{"formula": "TmCrB4", "sg": "Pbam", "xc": "r2SCAN", "remark": "4f moments left out", "magnetic moment [μB per atom]": 0.00}
{"formula": "CsSbSe2", "sg": "#14", "xc": "r2SCAN", "magnetic moment [μB per atom]": 0.00}
{"formula": "SrAgP", "sg": "#194", "xc": "r2SCAN", "magnetic moment [μB per atom]": 0.00}
{"formula": "Ba2Sr6MnTi7O24", "sg": "#35", "xc": "r2SCAN+U", "magnetic moment [μB per atom]": 0.00}
{"formula": "Nb3C", "sg": "Immm", "xc": "r2SCAN", "magnetic moment [μB per atom]": 0.00}
{"formula": "MnCu8", "sg": "#139", "xc": "r2SCAN", "magnetic moment [μB per atom]": 0.00}
{"formula": "SnS2", "sg": "#137", "xc": "r2SCAN+rVV10", "magnetic moment [μB per atom]": 0.00}
{"formula": "Ba3Co2O9", "sg": "#167", "xc": "r2SCAN", "magnetic moment [μB per atom]": 0.00}
{"formula": "Cu2AlSe3", "sg": "#9", "xc": "HSE06", "magnetic moment [μB per atom]": 0.03}
{"formula": "Sr2FeMoO6", "sg": "#87", "xc": "r2SCAN+U", "magnetic moment [μB per atom]": 0.40, "observed": "saturation moment per atom 0.345 μB (polycrystal, 8 K, SQUID magnetometry)"}
{"formula": "Pt2SnBi", "sg": "#187", "xc": "r2SCAN", "magnetic moment [μB per atom]": 0.00}
{"formula": "Cd2V2O7", "sg": "C2/m", "xc": "r2SCANh", "magnetic moment [μB per atom]": 0.00}
{"formula": "Ba4PtO6", "sg": "#167", "xc": "r2SCAN", "magnetic moment [μB per atom]": 0.00}
{"formula": "MgZr8", "sg": "#12", "xc": "r2SCAN", "magnetic moment [μB per atom]": 0.00}
{"formula": "CsLaTe2", "sg": "#166", "xc": "r2SCAN+rVV10", "magnetic moment [μB per atom]": 0.00}
{"formula": "Mo2GaC MAX phase", "sg": "P63/mmc", "xc": "r2SCAN", "magnetic moment [μB per atom]": 0.00}
{"formula": "orthorhombic DyInO3", "xc": "r2SCAN+rVV10", "remark": "4f moments left out", "magnetic moment [μB per atom]": 0.00}
{"formula": "Cu2WO5", "sg": "#12", "xc": "r2SCAN+U", "remark": "the magnetic order is undecided", "magnetic moment [μB per atom]": 0.12}
{"formula": "BaMn6O12", "sg": "C2/m", "xc": "r2SCAN", "magnetic moment [μB per atom]": 0.00}
{"formula": "Zr2Fe2Ni5", "sg": "#12", "xc": "r2SCAN", "magnetic moment [μB per atom]": 0.00}
{"formula": "Co2MnSn", "sg": "#225", "xc": "r2SCAN", "magnetic moment [μB per atom]": 1.30, "observed": "saturation moment per atom 1.27 μB (saturation magnetisation)"}
{"formula": "CeRuC2", "sg": "#63", "xc": "r2SCAN", "magnetic moment [μB per atom]": 0.00}
{"formula": "ordered Mg0.2Hg0.8Te", "sg": "#82", "xc": "HSE06", "magnetic moment [μB per atom]": 0.00}
{"formula": "CaPd4Si3", "sg": "#11", "xc": "r2SCAN", "magnetic moment [μB per atom]": 0.00}